{"compound": "Cr2F8MnZn", "space_group": "#12", "method": "r²SCAN+U", "average volume per atom [Å3/atom]": 12.6}
{"compound": "AlCrNbO6", "space_group": "P42nm", "method": "r²SCAN+U", "Curie temperature [K]": 22, "mean-field critical temperature [K]": 28, "paramagnetic Curie–Weiss temperature [K]": 28, "magnon bandwidth [meV]": 13, "spin-wave stiffness constant D [meV Å²]": 29, "micromagnetic exchange constant [pJ/m]": 0.26}
{"compound": "LiEuGdS3", "space_group": "C2/m", "method": "r2SCAN meta-GGA", "average volume per atom [Å3/atom]": 22.2}
{"compound": "MoNb5Sb2", "space_group": "#115", "method": "r2SCAN meta-GGA", "Sb quadrupolar coupling magnitude [MHz]": 31.8, "highest zero-field quadrupole resonance frequency of the Sb nuclei [MHz]": 9.01}
{"compound": "perovskite dysprosium manganite", "method": "r²SCAN+U", "incompressibility [GPa]": 177, "lab value": "bulk modulus = 170 GPa (orthorhombic perovskite, 300 K, synchrotron powder XRD in diamond anvil cell)"}
{"compound": "Cs2F6U", "space_group": "#164", "method": "r²SCAN+U", "per-atom electron population of the occupied F(2p) states": 5.5, "centre of gravity of the occupied F 2p states with respect to the top of the valence band [eV]": -4.98}
{"compound": "Ge4Hf2Pd4Sc", "space_group": "#71", "method": "r2SCAN meta-GGA", "N_3d(EF) of Sc in states/(eV·Sc atom)": 1.06, "N_5d(EF) of Hf in states/(eV·Hf atom)": 0.57, "N_4d(EF) of Pd in states/(eV·Pd atom)": 0.33, "N_4s(EF) of Ge in states/(eV·Ge atom)": 0.012, "N_4p(EF) of Ge in states/(eV·Ge atom)": 0.30}
{"compound": "CaHfZnSb3", "space_group": "P21/m", "method": "r²SCAN+rVV10", "real part of the dielectric constant at a wavelength of 633 nm": 7.9, "optical dielectric constant (imaginary part, 633 nm)": 12}